Computed values

Experimentally, Sb2Te3 (R-3m) has a volume of 31.24 Å³/atom (diffraction). According to PBE+D4, antimony telluride (R-3m) has a volume of 31.4 Å³ per atom.